Simulation summary

r²SCAN predicts that hexagonal Na$_2$ZnTaO$_4$ [No. 187] has a formation energy per atom of -2.01 eV/atom.

PBE gives trigonal MgHgZnS$_3$ [No. 156] (-0.8% equibiaxial strain in (0001)) a theoretical minimum vertical band gap of 0.973 eV.

PBE predicts that trigonal RbAgBr$_2$ [No. 164] has a theoretical minimum vertical band gap of 2.260 eV.

PBE gives monoclinic Sn$_2$GeSi$_7$ [No. 8] (+1% equibiaxial strain in (010)) a volume of 23.8 Å^3/atom.

PBE gives tetragonal Fe$_6$PtNi [No. 123] (remark: doubtful: it includes the strain energy of another functional's geometry) a formation energy per atom of 0.00 eV/atom.

rSCAN gives Sn5Ge7Si4 [P3m1] a volume of 25.8 Å^3/atom.

SCAN gives BaYAgCuO5 [P4mm] (+1% biaxial strain in the (001) plane) a near-E$_F$ spin polarization of -18.57 % and a maximum site-projected spin moment of 0.347 μB.

SevenNet-0 (machine-learned potential) predicts that Zr6AgGa2 [P-62m] has a softest optical mode frequency at q = 0 (negative if unstable) of 53.09 cm^-1.

PBEsol gives hexagonal SrCuP [No. 194] (remark: without LO-TO splitting) a highest optical phonon frequency at Γ of 275 cm^-1.

PBE predicts that trigonal Al$_5$InN$_6$ [No. 157] (+3% equibiaxial strain in (0001)) (remark: without LO-TO splitting) has a highest optical phonon frequency at Γ of 697 cm^-1.

PBEsol predicts that half-Heusler LuNiSb [No. 216] has a polycrystalline Poisson's ratio ν (Hill average) of 0.240, a longitudinal sound speed in the polycrystalline material of 4.466 km s⁻¹, a polycrystalline transverse sound velocity of 2.613 km s⁻¹ and an elastic Debye temperature θ$_D$ of 319.8 K. Measurements on it find a longitudinal speed of sound of 4.5 km/s (polycrystal, 295 K, ultrasonic pulse measurement) and a transverse speed of sound of 2.585 km/s (polycrystal, 295 K, ultrasonic pulse measurement).

GW (G0W0 from PBE) gives rhombohedral CsO$_3$Cl [No. 160] ((11-20)-plane biaxial strain: +1.5%, cell clamped out of plane) a theoretical E$_{gap}$ of 8.51 eV.